When RuMo<sub>4</sub> [I4/mmm] (1.5 GPa) is calculated with SevenNet-0 (machine-learned potential) (remark: doubtful: it relaxed to a cell whose proportions differ from the given one's by over 8%), the volume per atom is 15.6 Å³ per atom.
When TiCo2PtSi4 [Pm] (-3% uniaxial strain along [100]) is calculated with PET-OMat-S (machine-learned potential), the volume per atom is 13.6 Å³ per atom.
We ran rev-vdW-DF2 on SnPO<sub>3</sub> [C2/m] and found that its volume per atom is 16.6 Å³ per atom.
We ran PBE on PbHgSSe [Pmm2] and found that its volume per atom is 28.2 Å³ per atom.
When PdNa₂I₆ [Fm3̄m] is calculated with PBE, the volume per atom is 38.3 Å³ per atom.
We ran PBE+D3(BJ) on AlB<sub>7</sub>N<sub>8</sub> [P-6m2] (1 GPa) and found that its volume per atom is 9.6 Å³ per atom.
When ZrNb<sub>7</sub>N<sub>8</sub> [C2/m] (biaxially strained by +1% in the (010) plane) is calculated with PBE, the volume per atom is 11.1 Å³ per atom.
When TaVO5 [I4mm] (at 2 GPa) is calculated with PBEsol, the volume per atom is 16.8 Å³ per atom. Experiment gives TaVO5 (Pnma) at ambient pressure a volume of 16.19 Å³/atom (diffraction).
We ran PBEsol on Sb<sub>2</sub>S [Cmce] (6 GPa) and found that its volume per atom is 22.2 Å³ per atom.
We ran PBEsol on La<sub>2</sub>Sb [I4/mmm] (biaxially strained by +0.8% in the (001) plane) and found that its volume per atom is 31.7 Å³ per atom. Experiment gives unstrained La2Sb (I4/mmm) a volume of 32.32 Å³/atom (diffraction).
We ran PET-MAD-S 1.6 (machine-learned potential) on Co2Si-type Ni<sub>2</sub>Ge and found that its volume per atom is 11.5 Å³ per atom.
When InAg<sub>2</sub>AsO<sub>4</sub> [I-42m] is calculated with PBE, the volume per atom is 16.9 Å³ per atom.
When MgZnO2 [P3m1] (+2% biaxial strain in the (0001) plane) is calculated with MACE-MPA-0 (machine-learned potential), the volume per atom is 12.5 Å³ per atom.
We ran PBE on Ce<sub>2</sub>ZrO<sub>6</sub> [I4/mmm] and found that its volume per atom is 12.8 Å³ per atom.
When ZnSnO<sub>2</sub> [P4mm] (2 GPa) is calculated with LDA, the volume per atom is 14.9 Å³ per atom.
We ran SevenNet-0 (machine-learned potential) on ordered Ga<sub>0.75</sub>Al<sub>0.25</sub>N [Cm] (ε_[001] = -3%, uniaxial) and found that its volume per atom is 11.3 Å³ per atom.
When Nd<sub>3</sub>CoAlS<sub>7</sub> [P6<sub>3</sub>] is calculated with PBE, the volume per atom is 21.7 Å³ per atom.
When AlGaN2 [P4/mmm] (+0.5% uniaxial strain along [110]) is calculated with r2SCAN, the volume per atom is 8.9 Å³ per atom.
When Ge<sub>2</sub>SbGaTe<sub>5</sub> [P3m1] is calculated with rev-vdW-DF2, the volume per atom is 28.4 Å³ per atom.
When ScHf5 [P-62m] (at 4 GPa) is calculated with PBE, the volume per atom is 21.7 Å³ per atom.
When W<sub>3</sub>Nb<sub>3</sub>PtAg [Pmmm] is calculated with LDA, the volume per atom is 16.1 Å³ per atom.
When SrWO<sub>3</sub> [Pm-3m] is calculated with PET-OMAD-S (machine-learned potential), the volume per atom is 12.5 Å³ per atom.
When SnWO<sub>5</sub> [Pm] is calculated with PET-MAD-S 1.6 (machine-learned potential), the volume per atom is 13.5 Å³ per atom.
We ran PBEsol on SiC [P6<sub>3</sub>/mmc] and found that its volume per atom is 8.5 Å³ per atom. When SiC (R3m) is measured, the volume is 10.33 Å³/atom (diffraction).
We ran PBEsol on Hf₂SrBaO₆ [Fm-3m] (ε_biax = +3% in the (001) plane) and found that its volume per atom is 14.8 Å³ per atom.
When K<sub>2</sub>TlBiCl<sub>6</sub> [Fm-3m] is calculated with PBEsol, the volume per atom is 35.6 Å³ per atom.
We ran PBE on SnGe2SiO8 [Pmmm] (-0.75% biaxial strain in the (001) plane) and found that its volume per atom is 9.9 Å³ per atom.
We ran EAM (force field) on TiZr2Al [R-3m] (-1.6% uniaxial strain along [11-20]) and found that its volume per atom is 20.5 Å³ per atom.
We ran PBE on LiRu<sub>2</sub>Tl [I4/mmm] and found that its volume per atom is 15.8 Å³ per atom.
We ran SevenNet-l3i5+D3(BJ) (machine-learned potential) on Mg<sub>2</sub>GeSiO<sub>6</sub> [Cc] and found that its volume per atom is 11.4 Å³ per atom.
We ran SevenNet-0 (machine-learned potential) on Ga2LuAlO6 [R3] and found that its volume per atom is 10.5 Å³ per atom.
When BaCaTi<sub>2</sub>O<sub>6</sub> [Fm-3m] is calculated with MACE-MPA-0+D3(BJ) (machine-learned potential), the volume per atom is 12.2 Å³ per atom.